Simulation summary

| Crystal | Space group | Case | Theory | Remark | Result | experiment |
|---|---|---|---|---|---|---|
| cerium silver germanide CeAgGe | - | (11-20)-oriented slab, about 9 Å thick, with gadolinium in place of the outermost cerium | DFT (PBEsol) | - | WF 3.87 eV | - |
| tantalum niobium vanadium carbide Ta3Nb2VC6 | C2/m | (010)-oriented surface, slab thickness = 9.3 Å | r2SCAN+SOC | doubtful: it includes the strain energy of another functional's geometry | surface energy 3.31 J/m² | - |
| strontium selenite | Pnma | (100)-oriented surface, slab thickness = 6.2 Å | DFT-LDA | doubtful: it includes the strain energy of another functional's geometry | surface energy 0.38 J/m² | - |
| intermetallic MnPt2Ni9 | P-3m1 | - | MACE-MPA-0 (machine-learned potential) | - | min. optical phonon freq. at Γ (imag. as negative) 83.79 cm-1 | - |
| InGaB3Sb5 | Cm | - | r2SCAN meta-GGA | - | V/N 22.9 Å3/atom | - |
| Li2In2SiS6 | Cc | - | r2SCAN+D4 | - | computed largest energy gap near the Fermi level 2.685 eV; computed HOMO-LUMO energy gap ΔE_HL 2.685 eV | band gap = 3.61 eV (powder) |
| BaVN3 | Cmcm | (100) surface, 4.2 Å film | MS0 | - | conduction band minimum below the vacuum level 2.55 eV | - |
| intermetallic BaPtAl2 | Cmcm | (001)-oriented surface, slab thickness = 7.3 Å | HSE06 hybrid DFT | - | WF 3.29 eV | - |
| pyroxene-type BiGaO3 | - | Hf_Bi defect, 1 out of 8 | SevenNet-0 (machine-learned potential) | - | energy of substitution -5.02 eV | - |
| 2H-ScCuO2 | P63/mmc | Pb substituting for Cu, 1 in 8 | DFT-LDA | - | computed largest energy gap near the Fermi level 1.202 eV; computed HOMO-LUMO energy gap ΔE_HL 0.000 eV | undoped ScCuO2 (phase not stated): optical gap = 3.3 eV |
| intermetallic TiRh2Pd | P4/mmm | - | r2SCAN meta-GGA | - | V/N 14.2 Å3/atom | - |
| zinc orthosilicate-II | - | Fe_Zn defect, 1 out of 12 | r2SCAN+rVV10 | - | energy of substitution 1.01 eV | - |
| intermetallic Y3Pd12In | P4/mmm | Sc_Y defect (site 2 of 2), 1 out of 6 | r2SCAN meta-GGA | - | energy of substitution 0.11 eV | - |
| barium yttrium oxide | Cmcm | La_Ba defect, 1 out of 4 | r2SCAN meta-GGA | - | a 3.415 angstrom; lattice parameter b 11.24 angstrom; c 11.29 angstrom; ⟨d_NN⟩ (dopant site, 6-fold coordination) 2.557 angstrom; volume change per atom -2.010 % | - |
| iridium nickel oxide Ir2NiO6 | P4_2/mnm | - | HSE06 hybrid DFT | - | density of electronic states g(E) within roughly 0.4 eV on either side of the Fermi level 0.271 states/eV per atom; spin polarization near E_F 45.62 %; maximum site-projected spin moment 1.647 μ_B | - |
| sodium cadmium chloride Na2CdCl4 | Cmmm | - | DD-r2SCANH | - | computed band gap 7.37 eV | - |
| Pb3CdS2Se2 | R-3m | (11-20) surface, 6.2 Å film | r2SCAN meta-GGA | - | surface energy 0.46 J/m² | - |
| intermetallic Ag2CuSn | Pm | Au_Cu defect (next to 6 Ag, 2 Cu and 4 Sn), 25% Au substitution | r2SCAN+D3(BJ) | doubtful | density of electronic states g(E) within roughly 0.4 eV on either side of the Fermi level 0.245 states/eV per atom | - |
| SrScAgSSe2 | Cmcm | - | DFT (PBEsol) | - | harmonic average of the effective mass of holes over crystal directions 0.368 m0; Hill-averaged shear modulus G_H 32.18 GPa; aggregate Young's modulus Y (VRH) 81.70 GPa; Poisson's ratio from the Hill-averaged bulk and shear moduli 0.269; aggregate compressional wave velocity V_P 4.344 km s⁻¹ | - |
| Si2Ge | P4_32_12 | - | GLLB-SC | - | computed band gap 1.70 eV | - |
| ordered AgFeRh4Al1.5Ga0.5 | I4/mmm | - | HSE06 hybrid DFT | doubtful: it includes the strain energy of another functional's geometry | excess enthalpy over a mechanical mixture of P4/mmm AgFeRh4Al2 and P4/mmm AgFeRh4Ga2 4.106 meV/atom | - |
| zirconium titanium manganese sulfide Zr2TiMnS6 | R3 | Fe_Mn defect, 1 out of 4 | DFT (PBEsol) | - | density of electronic states g(E) within roughly 0.4 eV on either side of the Fermi level 0.519 states/eV per atom; spin polarization near E_F -22.69 %; net spin magnetization integrated over the cell 13.87 μ_B; maximum site-projected spin moment 3.659 μ_B | - |
| 2H-silver aluminium oxide | - | Sb_Ag defect, 1 out of 8 | r2SCAN+rVV10 | - | energy of substitution 0.01 eV | - |
| ordered TaW0.5Mo0.5Co4 | P3m1 | Zr_Ta defect (next to 12 Co, 3 Ta and 1 W), 1 out of 6 | MACE-MPA-0 (machine-learned potential) | - | energy of substitution -0.04 eV | - |
| titanium tin platinum selenide TiSn2Pt2Se10 | C2/m | - | rev-vdW-DF2 | - | density of electronic states g(E) within roughly 0.4 eV on either side of the Fermi level 0.212 states/eV per atom | - |
| silver metaborate | C2/c | (001)-oriented surface, slab thickness = 9.5 Å | HSE06 hybrid DFT | - | computed band gap 3.56 eV | - |
| NiTeO | P4/nmm | Pd_Ni defect, 1 out of 8 | DFT (PBEsol) | - | energy of substitution 0.61 eV | - |
| CoSeS | P2_13 | (001)-oriented surface, slab thickness = 11.1 Å | MACE-MPA-0 (machine-learned potential) | - | surface energy 0.44 J/m² | - |
| pseudobrookite-type Sc2TiO5 | - | - | SOGGA | - | V/N 12.4 Å3/atom | - |
| CaMgHg2Zn3S7 | Cm | - | DFT (PBEsol) | - | electron effective mass m* 0.18 m0 | - |
| scandium zirconium nitride ScZrN2 | R-3m | (10-10)-oriented surface, slab thickness = 9.2 Å | r2SCAN meta-GGA | - | surface energy 3.02 J/m² | - |
| terbium rhodium germanide TbRh2Ge2 | I4/mmm | (100)-oriented surface, slab thickness = 8.2 Å | DFT (PBEsol) | - | surface energy 1.77 J/m² | - |